Simulation summary

r²SCANh run on Fe3Al2Si4 (Cmcm) finished: a-axis length = 3.602 Å, b-axis lattice constant = 12.080 Å, lattice constant c = 9.939 Å; vs measured: a = 3.669, b = 12.385, c = 10.147 Å (293 K, diffraction, on the paper's own axes)
HSEsol run on BaMn2P2 (I4/mmm) finished: isotropic modulus of rigidity = 36.5 GPa, polycrystalline Young's modulus E = 90.0 GPa, Poisson's ratio of a randomly oriented polycrystal = 0.234, stiffness matrix element C11 = 130 GPa, stiffness matrix element C12 = 15.6 GPa, stiffness matrix element C13 = 32.0 GPa
SCAN run on hexagonal close-packed Mg finished: stiffness matrix element C33 = 64.6 GPa, stiffness matrix element C44 = 21.0 GPa, stiffness matrix element C66 = 21.9 GPa; vs measured: C33 = 61.55 GPa (hexagonal, single crystal, 298 K), C44 = 16.5 GPa (single crystal), C66 = 16.9 GPa (hexagonal, single crystal, 298 K)
vdW-DF2 run on triclinic CuWO4 (P-1) finished: bulk modulus = 86 GPa; vs measured: bulk modulus = 139 GPa (triclinic cuproscheelite, high-pressure powder x-ray diffraction)
PBEsol run on Gd2CuO4 (I4/mmm) (remark: in its own antiferromagnetic order) finished: net spin moment = 0.00 Bohr magnetons per atom
optB86b-vdW run on alpha-Al2O3 finished: cell volume per atom = 8.7 Å3/atom; vs measured: volume = 8.49 Å³/atom (diffraction)
revPBE run on Li2ZnGe (F-43m) finished: formation enthalpy = -0.31 eV per atom
optB88-vdW run on C15 LaRh2 finished: net spin moment = 0.00 Bohr magnetons per atom